Computed values

PbS (11-20) (space group P63/mmc, No. 194), slab thickness = 4.1 Å by HSE06 -> computed direct gap Eg,dir 2.426 eV; vs experiment: bulk PbS (rocksalt, Fm-3m): smallest direct gap 0.41 eV (300 K, direct)
CdPo (110) (space group F-43m, No. 216), slab thickness = 14.2 Å by N12-SX -> computed direct gap Eg,dir 1.009 eV
Zn4O3S (space group I-42m), (100) surface, 11.9 Å film by HSE12s -> computed direct gap Eg,dir 1.158 eV
Pb4CdS5 (100) (space group Immm, No. 71), slab thickness = 8.2 Å by HISS (remark: doubtful: the cells may differ in a second way, such as a distortion that only some of them made, so their differences needn't come from the stated change) -> computed direct gap Eg,dir 2.352 eV
SrCu2Se2 (space group P-3m1), (11-20) surface, 10.3 Å film by HSE06 -> computed direct gap Eg,dir 1.797 eV
BaAgBi (space group P4/nmm), (100) surface, 12.4 Å film by HISS+SOC -> computed direct gap Eg,dir 0.311 eV
β-InSe (space group P63/mmc, No. 194), isolated sheet, thickness 1 layer by r²SCAN+rVV10 -> computed direct gap Eg,dir 2.119 eV; vs experiment: InSe (P63/mmc): band gap 1.34 eV (as the energy of the lowest free exciton, at 17 K, by optical absorption, on a single crystal)
MgHfAs2 (11-20) (space group R3m, No. 160), slab thickness = 3.8 Å by r²SCAN+SOC -> computed direct gap Eg,dir 0.869 eV
K2LiInAs2 (010) (space group Cmce, No. 64), slab thickness = 7.8 Å by PBEsol -> computed direct gap Eg,dir 0.603 eV
MgCd2Se3 (space group Imm2), (010) surface, 6.4 Å film by HSEsol -> computed direct gap Eg,dir 2.727 eV
Cs6AlSb3 (space group P21/m, No. 11) by BEEF-vdW -> computed direct gap Eg,dir 0.773 eV
Al2BP3, film, in (100) orientation,, ~7 Å thick, indexed on the ordered crystal's axes, outermost P replaced by As by HSE06 -> computed direct gap Eg,dir 1.365 eV
Zr2TiGeO8 (010) (space group Imm2, No. 44), slab thickness = 9.9 Å by HISS -> computed direct gap Eg,dir 4.247 eV
BaSr2O3 (space group Immm), (100) surface, 9.2 Å film by HSE06 -> computed direct gap Eg,dir 2.543 eV
ordered GeSe0.5Te0.5 (11-20) (space group R3m, No. 160), slab thickness = 4.1 Å by GW (G0W0 from r²SCAN) -> computed direct gap Eg,dir 2.103 eV
Tl2HgGeTe4 (space group I-42m), (100) surface, 12.5 Å film by HSE06 -> computed direct gap Eg,dir 1.283 eV